compound	symmetry	case	theory	remark	result	lab value
HfS6Se2Zr3	P2/m, No. 10	tantalum-on-zirconium substitution (site 3 of 3), 1 in 6	HSE06+D3(BJ)	doubtful	theoretical widest gap near the Fermi level 0.650 eV; net spin moment of the cell 0.500 μB; largest spin moment on one atom 0.178 μB	-
Rb2PdHg2Cl8	C2/m	F substituting for Cl (1-fold site), 1 in 16	RS-DDH	-	theoretical widest gap near the Fermi level 5.099 eV; theoretical gap between filled and empty levels 5.099 eV	-
tetragonal AgGaS2	-	-	DD-RSH-CAM	-	theoretical widest gap near the Fermi level 2.614 eV; theoretical gap between filled and empty levels 2.614 eV	band gap = 2.7 eV
Al2BInP4	Pm, No. 6	-	r²SCANh	-	theoretical widest gap near the Fermi level 1.281 eV; theoretical gap between filled and empty levels 1.281 eV	-
HfS3SeSn	P-1, No. 2	chlorine-on-selenium substitution, 1 in 4	HSE06+D3(BJ)	-	theoretical widest gap near the Fermi level 1.422 eV; theoretical gap between filled and empty levels 0.000 eV	-
B2Cd2O5	P-1, No. 2	copper-on-cadmium substitution (site 2 of 2), 1 in 8	CAM-B3LYP	-	theoretical widest gap near the Fermi level 7.209 eV; theoretical gap between filled and empty levels 7.209 eV; net spin moment of the cell 1 μB; largest spin moment on one atom 0.789 μB	-
wurtzite TeZn	P6_3mc, No. 186	phosphorus-on-tellurium substitution, 1 in 18	DFT-r2SCAN	-	theoretical widest gap near the Fermi level 1.873 eV; theoretical gap between filled and empty levels 0.000 eV	TeZn (P63mc): band gap = 2.3 eV (nanostructure, micro-photoluminescence of single nanowires at room temperature)
ordered Ga0.25Al0.75As	Cm, No. 8	neutral native arsenic interstitial, 32-atom cell	DFT-HSE06	-	theoretical widest gap near the Fermi level 0.680 eV; theoretical gap between filled and empty levels 0.680 eV; net spin moment of the cell 1 μB; largest spin moment on one atom 0.319 μB	undoped Ga0.25Al0.75As (alloy, F-43m): band gap = 2.0 eV (300 K, indirect, Schottky barrier photoresponse)
Ga3Al2P2As3	Cm	N substituting for P (site 1 of 2), 1 in 6	DFT (LDA)	-	theoretical widest gap near the Fermi level 0.773 eV; theoretical gap between filled and empty levels 0.773 eV	-
Mg2LaNbN4	Pmn21	Ce substituting for La, 1 in 4	DFT-PBEsol	-	theoretical widest gap near the Fermi level 2.030 eV; theoretical gap between filled and empty levels 0.070 eV	-
GeSSe	-	As substituting for Se in a sheet, 5.56% As	DFT (LDA)	-	theoretical widest gap near the Fermi level 0.323 eV; theoretical gap between filled and empty levels 0.000 eV	-
N6Zn	C2, No. 5	carbon-on-nitrogen substitution (site 6 of 8), 8.33% C	DFT-r2SCAN	-	theoretical widest gap near the Fermi level 2.453 eV; theoretical gap between filled and empty levels 1.392 eV	-
Ge2Si	C222_1, No. 20	aluminum-on-germanium substitution (site 2 of 3), 1 in 32	GFN1-xTB (tight binding)	-	theoretical widest gap near the Fermi level 0.463 eV; theoretical gap between filled and empty levels 0.000 eV	-
thortveitite-type Ge2In2O7	C2/m, No. 12	-	HSE12	-	theoretical widest gap near the Fermi level 4.396 eV; theoretical gap between filled and empty levels 4.396 eV	band gap = 4.43 eV
Ba3O5Si	I4/mcm, No. 140	chromium-on-silicon substitution, 1 in 4	HISS	-	theoretical widest gap near the Fermi level 4.537 eV; theoretical gap between filled and empty levels 4.537 eV; net spin moment of the cell 2 μB; largest spin moment on one atom 1.639 μB	-
CdHgZn2S4	P-42m	-	DFT-r2SCAN	-	theoretical widest gap near the Fermi level 1.362 eV; theoretical gap between filled and empty levels 1.362 eV	-
zinc blende MgSe	-	tellurium-on-magnesium substitution, 1 in 27	PBE0	-	theoretical widest gap near the Fermi level 2.727 eV; theoretical gap between filled and empty levels 2.727 eV	undoped MgSe (zinc blende, F-43m): band gap = 4.05 eV (300 K)
Cd7HgS7Se	Cm	neutral S vacancy (site 4 of 5), 32-atom cell	RS-DDH	-	theoretical widest gap near the Fermi level 2.299 eV; theoretical gap between filled and empty levels 2.299 eV	-
Ga3Al4BN8	Cm	neutral Al vacancy (site 2 of 3), 32-atom cell	r²SCAN+D3(BJ)	-	theoretical widest gap near the Fermi level 1.179 eV; theoretical gap between filled and empty levels 0.461 eV	-
Cd5Hg2S8Zn	P1, No. 1	neutral mercury on the cadmium site (site 3 of 5), 32-atom cell	DFT-HSE06	-	theoretical widest gap near the Fermi level 1.638 eV; theoretical gap between filled and empty levels 1.638 eV	-
AuCsTe2Zn	C2/m, No. 12	copper-on-zinc substitution, 1 in 6	DFT-PBEsol	doubtful: the moment doesn't fit the electron count, so bands are partly filled on this k-mesh	theoretical widest gap near the Fermi level 1.093 eV; theoretical gap between filled and empty levels 0.000 eV	-
La2Sn2O7	Fd-3m	Ca substituting for La, 1 in 8	DFT-r2SCAN	doubtful: the moment doesn't fit the electron count, so bands are partly filled on this k-mesh	theoretical widest gap near the Fermi level 3.546 eV; theoretical gap between filled and empty levels 0.000 eV	undoped La2Sn2O7 (pyrochlore, Fd-3m): band gap = 4.3 eV
I2O7Ti	Cmc2_1, No. 36	neutral missing oxygen atom (site 4 of 4), 40-atom cell	DFT-PBEsol	-	theoretical widest gap near the Fermi level 1.674 eV; theoretical gap between filled and empty levels 1.674 eV	-
In3Ga2AlN6	P2	neutral N vacancy (next to 1 Al, 1 Ga and 2 In), 24-atom cell	DFT-HSE06	-	theoretical widest gap near the Fermi level 2.010 eV; theoretical gap between filled and empty levels 0.000 eV	-